CRuSc$_2$Sn in P4/mmm, no. 123 | r2SCAN meta-GGA | G 66.5 GPa | tensile modulus 172 GPa | negative ratio of transverse to axial strain 0.29 | ρ 6.43 g cm⁻³ | inverse volume compressibility 132 GPa | Ranganathan–Ostoja-Starzewski anisotropy index 0.76
CrHf$_2$Mn$_3$ in R$\bar{3}$m, no. 166 | r2SCAN meta-GGA | G 87.8 GPa | tensile modulus 195 GPa | negative ratio of transverse to axial strain 0.11 | ρ 10.2 g cm⁻³ | inverse volume compressibility 82.9 GPa | Ranganathan–Ostoja-Starzewski anisotropy index 0.08
Sm$_3$Tl$_5$ in Cmcm, no. 63 | r2SCAN meta-GGA | G 25.1 GPa | tensile modulus 66.1 GPa | negative ratio of transverse to axial strain 0.32 | ρ 11.1 g cm⁻³ | inverse volume compressibility 59.6 GPa | Ranganathan–Ostoja-Starzewski anisotropy index 0.17
Ca5Ga in P4/mmm | r2SCAN meta-GGA | G 14.6 GPa | tensile modulus 35.9 GPa | negative ratio of transverse to axial strain 0.23 | ρ 2.05 g cm⁻³ | inverse volume compressibility 21.9 GPa | Ranganathan–Ostoja-Starzewski anisotropy index 1.1
Co$_2$PtSe$_4$ in Fd$\bar{3}$m, no. 227 | r2SCAN meta-GGA | G 30.8 GPa | tensile modulus 85.0 GPa | negative ratio of transverse to axial strain 0.38 | ρ 8.26 g cm⁻³ | inverse volume compressibility 119 GPa | Ranganathan–Ostoja-Starzewski anisotropy index 0.52
Au$_2$Mg$_4$Rh in R$\bar{3}$m, no. 166 | r2SCAN meta-GGA | G 35.7 GPa | tensile modulus 93.8 GPa | negative ratio of transverse to axial strain 0.31 | ρ 7.73 g cm⁻³ | inverse volume compressibility 83.6 GPa | Ranganathan–Ostoja-Starzewski anisotropy index 0.05
GaRh$_6$Ru in P4/mmm, no. 123 | r2SCAN meta-GGA | G 139 GPa | tensile modulus 356 GPa | negative ratio of transverse to axial strain 0.28 | ρ 11.9 g cm⁻³ | inverse volume compressibility 265 GPa | Ranganathan–Ostoja-Starzewski anisotropy index 0.23
Ag$_2$MgSSe$_3$Si in Cm, no. 8 | r2SCAN meta-GGA | G 15.7 GPa | tensile modulus 43.1 GPa | negative ratio of transverse to axial strain 0.37 | ρ 4.60 g cm⁻³ | inverse volume compressibility 55.6 GPa | Ranganathan–Ostoja-Starzewski anisotropy index 0.50
LaNbO$_6$Ti in P$\bar{3}$1c, no. 163 | r2SCAN meta-GGA | G 55.7 GPa | tensile modulus 149 GPa | negative ratio of transverse to axial strain 0.33 | ρ 5.13 g cm⁻³ | inverse volume compressibility 141 GPa | Ranganathan–Ostoja-Starzewski anisotropy index 1.2
orthorhombic diantimony triselenide in Pnma, no. 62 | r²SCAN+rVV10 | G 10.1 GPa | tensile modulus 25.8 GPa | negative ratio of transverse to axial strain 0.28 | ρ 5.35 g cm⁻³ | inverse volume compressibility 15.1 GPa | Ranganathan–Ostoja-Starzewski anisotropy index 2.1 [expt.: density 5.81 g/cm³ (300 K), bulk modulus 30 GPa (powder, pressure-volume equation of state)]
Mo$_2$NbTi$_2$ in R$\bar{3}$m, no. 166 | r2SCAN meta-GGA | G 57.1 GPa | tensile modulus 155 GPa | negative ratio of transverse to axial strain 0.35 | ρ 7.69 g cm⁻³ | inverse volume compressibility 177 GPa | Ranganathan–Ostoja-Starzewski anisotropy index 0.45
Al$_4$PdPt$_3$Sr$_2$ in P$\bar{4}$m2, no. 115 | r2SCAN meta-GGA | G 26.0 GPa | tensile modulus 71.8 GPa | negative ratio of transverse to axial strain 0.38 | ρ 8.19 g cm⁻³ | inverse volume compressibility 102 GPa | Ranganathan–Ostoja-Starzewski anisotropy index 1.2